Simulation summary

PBEsol predicts that Cs2ZnCl4 (I4/mmm) has a lowest zone-center optical phonon frequency (negative if imaginary) of 21.38 cm^-1, an average electronic part of the relative permittivity of 3.113, a polarization-averaged long-wavelength refractive index of 1.764 and a birefringence (n_e − n_o) of -0.054. Experimentally, Cs2ZnCl4 (Pnma) has a refractive index of 1.59 (at 589 nm, middle principal value).

r²SCAN predicts that ordered Cd₀.₁₂₅Hg₀.₃₇₅Zn₀.₅Te (P3m1) has an average electron effective mass of 0.05 m_e.

PBEsol gives Li₂ThBr₂I₄ (C2/m) (remark: doubtful) a hole effective mass (harmonic mean over directions) of 1.406 m_e.

PBEsol gives ordered Mg₀.₂Cd₀.₈Se₀.₄Te₀.₆ (I-4m2) a formation energy per atom of -0.57 eV atom⁻¹.

GW (G0W0 from PBEsol) gives Ca₆S₅Se (C2/m) a calculated direct gap E_g,dir of 4.578 eV.

mBEEF predicts that ordered Cs₀.₅K₀.₅MgSb₀.₅As₀.₅ (Imm2) has a hole effective mass (harmonic mean over directions) of 0.627 m_e and a mixing energy relative to CsKMg₂Sb₂ and CsKMg₂As₂ in the P4mm structure of 8.754 meV atom⁻¹.

r²SCAN predicts that lonsdaleite Ge (uniaxial [1-100] strain of -1.5%) has an average transverse strain of 0.244 %.

LDA gives CaNi₂Ga (P6₃/mmc) a near-Fermi-level density of states (DOS, window half-width ≈ 0.2 eV) of 0.577 states/eV per atom.

rev-vdW-DF2 gives HfZr₂SSe₅ (Cm) a formation energy per atom of -1.47 eV atom⁻¹.

HSE06+D3(BJ) predicts that Sn₂S₃ (C2/m) has an atomic volume of 21.9 Å^3/atom. Experiment gives Sn2S3 (Pnma) a volume of 23.34 Å³/atom (diffraction).

rVV10 predicts that Zr₃STe₃Se₂ (P1) (remark: without LO-TO splitting) has a highest phonon wavenumber at q = 0 (without LO–TO splitting) of 273 cm^-1.

AM05 predicts that BeMn₃Te₄ (P3m1) (remark: not the ground state; doubtful: it includes the strain energy of another functional's geometry) has a formation energy per atom of 0.07 eV atom⁻¹.

HSE06 gives AuB₄ (R-3m) a near-Fermi-level density of states (DOS, window half-width ≈ 0.2 eV) of 0.225 states/eV per atom.

TASK predicts that ordered CdSe₀.₇₅Te₀.₂₅ (P3m1) has a calculated direct gap E_g,dir of 1.401 eV.

HSE06 gives LaPd₄Au (Cmmm) a near-Fermi-level density of states (DOS, window half-width ≈ 0.2 eV) of 0.246 states/eV per atom.

r²SCAN gives ordered Sc₀.₂₅Ga₀.₂₅Al₀.₅N (P-42m) (biaxial ε_∥ = +1.5%, (001) plane) (remark: without LO-TO splitting) a highest phonon wavenumber at q = 0 (without LO–TO splitting) of 709 cm^-1.

PBEsol gives HfTaRh2 (P-1) (remark: doubtful: the cell and its end members may not have kept one structure) a mixing energy relative to TaRh and HfRh in the P21/m structure of 38.13 meV atom⁻¹.

WC predicts that KLiSe (Pnma) has an average electron effective mass of 0.26 m_e.

MACE-MPA-0 (machine-learned potential) predicts that TaRuNiAl (P4mm) (remark: doubtful: it relaxed to a cell whose proportions differ from the given one's by over 8%) has a bulk modulus K of 205 GPa.

r²SCAN gives In₆N₃S₂O (C2/m) an average distance from the In site to its 6 nearest neighbors of 2.530 Å.

WC gives AlB2-type TiB₂ (P6/mmm) a calculated energy band gap of 0.00 eV. Experimentally, TiB2 (P6/mmm) has a band gap of 0 eV (a metal, no gap).

HSE06 predicts that TaTiFe₄ (F-43m) (remark: doubtful) has a calculated energy band gap of 0.00 eV.

rVV10 predicts that Hf₃TaSe₆Te₂ (P2/m) has a bulk modulus K of 34 GPa.

optPBE-vdW gives PtO₂ (R-3m) (remark: without LO-TO splitting) a highest phonon wavenumber at q = 0 (without LO–TO splitting) of 547 cm^-1. In experiments on PtO2 (α, P-3m1), the highest zone-centre phonon is 560 cm⁻¹ (Eg, highest of Raman-active modes only, Raman scattering).